[MS-PBEl] Hg₂Sn₂Se₃Te (Amm2) (remark: doubtful: it includes the strain energy of another functional's geometry): formation energy from the elements = -0.1 eV per atom
[r²SCAN] YAu₃As₂ (C2/m) (remark: doubtful: it includes the strain energy of another functional's geometry): formation energy from the elements = -0.4 eV per atom
[r2SCAN+rVV10] FeWS₂Se₂ (C2/m): formation energy from the elements = -0.4 eV per atom
[HSE] Fe4O5 (Cmcm) (remark: not the ground state): formation energy from the elements = -1.6 eV per atom
[r²SCAN] RbNa₂ReO₄ (I4̄): formation energy from the elements = -1.8 eV per atom
[SCAN] SrRuFeP₂ (I4̄m2): formation energy from the elements = -0.9 eV per atom
[GGA-PBEsol] VCoGe (I4mm): formation energy from the elements = -0.2 eV per atom
[PET-MAD-S 1.6 (machine-learned potential)] wurtzite InSb (P6₃mc): formation energy from the elements = -0.2 eV per atom [experiment: InSb (F-43m): formation enthalpy = -30.5 kJ/mol]
[LDA] TlGaCl₆ (C2): formation energy from the elements = -1.1 eV per atom
[PET-OMat-S (machine-learned potential)] NbRe₂Se₂Te₄ (P3m1) (remark: doubtful: it includes the strain energy of another functional's geometry): formation energy from the elements = -0.2 eV per atom
[PET-OMat-S (machine-learned potential)] Mn2Co3Sn (Cmmm): formation energy from the elements = 0.0 eV per atom
[r²SCAN] Pd₃AgSn₂Sb₆ (R3̄): formation energy from the elements = -0.2 eV per atom
[r²SCAN] Ca₃VN₃ (Cmcm): formation energy from the elements = -1.3 eV per atom
[SevenNet-0 (machine-learned potential)] WSTe (Cm) (remark: doubtful: it includes the strain energy of another functional's geometry): formation energy from the elements = -0.5 eV per atom
[AM05] Mg₂AgAl (P6₃/mmc): formation energy from the elements = -0.1 eV per atom
[r2SCAN+D3(BJ)] BiAs7O12 (P1): formation energy from the elements = -1.3 eV per atom